{"compound": "Hf2N23Y19", "space_group": "P4/mmm, no. 123", "method": "DFT-r2SCAN", "heat of formation [eV/atom]": -1.85}
{"compound": "KO3RbSn", "space_group": "C2/c, no. 15", "method": "DFT-r2SCAN", "heat of formation [eV/atom]": -1.77}
{"compound": "Zr5Te4", "space_group": "I4/m", "method": "DFT-r2SCAN", "heat of formation [eV/atom]": -0.96}
{"compound": "BaPd2Sn", "space_group": "Pnma, no. 62", "method": "DFT-r2SCAN", "heat of formation [eV/atom]": -0.70}
{"compound": "GaMgPt4", "space_group": "I4/mmm, no. 139", "method": "DFT-r2SCAN", "heat of formation [eV/atom]": -0.63}
{"compound": "Bi16HgO56Zr15", "space_group": "P1, no. 1", "method": "DFT-r2SCAN", "heat of formation [eV/atom]": -2.46}
{"compound": "gamma-In2Se3", "space_group": "P61, no. 169", "method": "r²SCAN+rVV10", "heat of formation [eV/atom]": -0.67, "experiment": "In2Se3 (phase not stated): formation enthalpy -82 kcal/mol, or -0.711 eV/atom (298 K)"}
{"compound": "Ge7SiO16", "space_group": "P2", "method": "DFT-r2SCAN", "heat of formation [eV/atom]": -1.90}
{"compound": "Cs2S6O19", "space_group": "C2/c", "system": "no spin", "method": "r²SCAN+rVV10", "heat of formation [eV/atom]": -1.46}
{"compound": "Na8Bi3Nb4SbO24", "space_group": "R3", "method": "DFT-r2SCAN", "heat of formation [eV/atom]": -2.03}
{"compound": "Nb3MoTe2", "space_group": "P4mm", "method": "rev-vdW-DF2", "heat of formation [eV/atom]": -0.22}
{"compound": "Fe11SiY", "space_group": "Imm2, no. 44", "method": "DFT-r2SCAN", "heat of formation [eV/atom]": -0.08}
{"compound": "Sc2Pd6B", "space_group": "R-3m", "method": "DFT-r2SCAN", "heat of formation [eV/atom]": -0.81}
{"compound": "AlCuNi2", "space_group": "Pmma, no. 51", "method": "DFT-r2SCAN", "heat of formation [eV/atom]": -0.38, "experiment": "AlCuNi2 (alloy, Pm-3m): formation enthalpy -155.6 kJ/mol (high-temperature direct reaction calorimetry)"}
{"compound": "KHTeO3", "space_group": "P21/c", "method": "r²SCAN+rVV10", "heat of formation [eV/atom]": -1.37}
{"compound": "Ni2P4Ra", "space_group": "Immm, no. 71", "method": "DFT-r2SCAN", "heat of formation [eV/atom]": -0.70}
{"compound": "CrHg3O6", "space_group": "R3m, no. 160", "method": "r²SCAN+rVV10", "heat of formation [eV/atom]": -0.98}
{"compound": "Bi2O8SnZn", "space_group": "C2/c, no. 15", "method": "DFT-r2SCAN", "heat of formation [eV/atom]": -1.24}
{"compound": "CaLaYHfCON2", "space_group": "P4/nmm", "method": "DFT-r2SCAN", "heat of formation [eV/atom]": -1.83}
{"compound": "NScZr4", "space_group": "C2/c, no. 15", "system": "spin-paired calculation", "method": "DFT-r2SCAN", "heat of formation [eV/atom]": -0.67}
{"compound": "F48In7PbSc7Sn", "space_group": "P1, no. 1", "method": "r²SCAN0", "heat of formation [eV/atom]": -3.52}
{"compound": "LiCuGaAlS4", "space_group": "I-4", "method": "r²SCAN+rVV10", "heat of formation [eV/atom]": -1.08}
{"compound": "Eu4MgC3P2", "space_group": "Pnma", "method": "DFT-r2SCAN", "heat of formation [eV/atom]": -0.72}
{"compound": "CuGaO8RbSb2", "space_group": "Pm, no. 6", "method": "DFT-r2SCAN", "heat of formation [eV/atom]": -1.58}
{"compound": "C6Hf5Ti", "space_group": "C2/m, no. 12", "method": "DFT-r2SCAN", "heat of formation [eV/atom]": -1.04}
{"compound": "Hf3N2O6S8Ta2Zr3", "space_group": "P1, no. 1", "method": "DFT-r2SCAN", "heat of formation [eV/atom]": -2.35}
{"compound": "NaTaN2", "space_group": "R3", "method": "DFT-r2SCAN", "heat of formation [eV/atom]": -1.05}
{"compound": "CuMnO3", "space_group": "P-1", "method": "r²SCAN+U", "heat of formation [eV/atom]": -1.43}
{"compound": "AsS4Sc4", "space_group": "R-3m, no. 166", "method": "r²SCAN+rVV10", "heat of formation [eV/atom]": -2.03}
{"compound": "FeHfTe", "space_group": "F-43m, no. 216", "method": "DFT-r2SCAN", "heat of formation [eV/atom]": -0.34}
{"compound": "AlGe5Y10", "space_group": "Amm2, no. 38", "method": "DFT-r2SCAN", "heat of formation [eV/atom]": -0.83}
{"compound": "AgSr4Te5", "space_group": "I4/m, no. 87", "method": "DFT-r2SCAN", "heat of formation [eV/atom]": -1.52}